First-principles data

[PBEsol] V4Mn3Ru (space group Pmmm): cell volume per atom = 11.9 Å³/atom
[PBEsol] Nb4Au (space group Fmmm): cell volume per atom = 17.3 Å³/atom
[r2SCAN] In7P4As3 (space group R3m), ordered R3m structure with 14% unlike-atom pairs: cell volume per atom = 26.9 Å³/atom
[r²SCANh+SOC] CsNbS2 (space group P-6m2): cell volume per atom = 22.4 Å³/atom
[rVV10] C6H14P4O4Te2 (space group P-1): cell volume per atom = 13.7 Å³/atom
[r2SCAN] WTiMo2O8 (space group Cm): cell volume per atom = 12.5 Å³/atom
[PET-OMat-S (machine-learned potential)] Mg2Cd6S5Se3 (space group P3m1): cell volume per atom = 26.7 Å³/atom
[PBEsol] SrCaFeH6 (space group F-43m): cell volume per atom = 10.2 Å³/atom
[SOGGA] VNiSi (space group P-62m) (remark: not the ground state): cell volume per atom = 11.8 Å³/atom
[rev-vdW-DF2] Ni2SSe2 (space group R-3m), pressurized to 3 GPa: cell volume per atom = 15.5 Å³/atom
[PBEsol] NaInHfF6 (space group P312), under biaxial strain of +3% in the (10-10) plane: cell volume per atom = 18.7 Å³/atom
[r2SCAN] CoIn3 (space group P4_2/mnm): cell volume per atom = 20.5 Å³/atom; vs experiment: volume = 20.70 Å³/atom (diffraction)
[rVV10] Rn (space group Fm-3m), input structure in space group R-3m: cell volume per atom = 58.9 Å³/atom
[PBEsol] Eu2CN2O2 (space group P-3m1): cell volume per atom = 14.5 Å³/atom
[LDA] CaZnSe2 (space group I-42d): cell volume per atom = 23.5 Å³/atom
[HSE06] La4PdO7 (space group C2/m), -0.5% strain applied along the [001] axis: cell volume per atom = 15.3 Å³/atom; vs experiment: unstrained La4PdO7 (C2/m): volume = 15.51 Å³/atom (diffraction)
[r2SCAN] BiAlO3 (space group R-3c): cell volume per atom = 10.7 Å³/atom
[PBEsol] MnPd4 (space group P-1), +1% strain applied along the [010] axis: cell volume per atom = 14.4 Å³/atom
[r2SCAN] SnSeS (space group P4/mbm): cell volume per atom = 24.2 Å³/atom
[AM05] Mg3Cd3Se4Te2 (space group P3m1): cell volume per atom = 29.6 Å³/atom
[r2SCAN] Ru6PtPd (space group Fm-3m): cell volume per atom = 13.9 Å³/atom
[LDA] HfCdMg2 (space group P4/mmm): cell volume per atom = 19.6 Å³/atom
[HSE06] Sr2Ni6Sn (space group C2/m), +1% strain applied along the [100] axis: cell volume per atom = 16.8 Å³/atom
[PBEsol] rutile molybdenum(IV) oxide: cell volume per atom = 11.3 Å³/atom; vs experiment: volume = 11.02 Å³/atom (diffraction)